Computed values

| crystal | space group | functional | remark | result | experimental value |
|---|---|---|---|---|---|
| LaAlCO | P63mc | vdW-DF2 | - | volume 16.4 Å³/atom | - |
| orthorhombic LaCuC2 | Cmcm, #63 | rMS-RPBEl | - | density of states within about 0.2 eV of the Fermi level 0.209 states/eV per atom | - |
| KInMo2O8 | P-3m1 | r²SCAN | - | calculated band gap 4.60 eV | - |
| 1T-HfSe2 | P-3m1, #164 | r²SCAN+D3(BJ) | without LO-TO splitting | top optical phonon 223 cm-1 | - |
| tetragonal Sc2NiAl8 | P4/mmm, #123 | PBEsol | - | bulk modulus 99 GPa | - |
| hexagonal HfCuNiAl | P63mc, #186 | HSE12s | - | density of states within about 0.2 eV of the Fermi level 0.447 states/eV per atom | - |
| tetragonal SrCd4 | I4/mmm, #139 | HSE06 | - | lowest optical phonon at the zone centre (negative if imaginary) 51.66 cm⁻¹ | - |
| hexagonal RbLiS | P-6m2, #187 | MACE-MPA-0 (machine-learned potential) | - | volume 25.9 Å³/atom | RbLiS (P4/nmm): volume 23.67 Å³/atom (diffraction) |
| AgHg2Cu3 | P-3m1 | LDA | - | density of states within about 0.2 eV of the Fermi level 0.290 states/eV per atom | - |
| rhombohedral TlAsS2 | R3m, #160 | PBEsol | - | lowest optical phonon at the zone centre (negative if imaginary) 49.31 cm⁻¹ | - |
| cubic BeHg3S4 | P-43m, #215 | PET-MAD-S 1.6 (machine-learned potential) | - | lowest optical phonon at the zone centre (negative if imaginary) 27.34 cm⁻¹ | - |
| Sr2GaNbO6 | I4/m | LDA | - | calculated band gap 3.56 eV | band gap 3.8 eV (powder, diffuse reflectance) |